{"formula": "CaGeO3", "sg": "Cmcm", "xc": "HSE06 hybrid DFT", "theoretical bandgap [eV]": 4.53}
{"formula": "orthorhombic Ag2GePbS4", "sg": "Ama2, No. 40", "lab value": "band gap 1.82 eV (absorption onset)", "xc": "HSE06 hybrid DFT", "theoretical bandgap [eV]": 2.27}
{"formula": "MgGa2SnN4", "sg": "Pmn21", "xc": "HSE06 hybrid DFT", "theoretical bandgap [eV]": 2.60}
{"formula": "rhombohedral S16SbTe7", "sg": "R-3m, No. 166", "xc": "HSE06+D3", "theoretical bandgap [eV]": 0.00}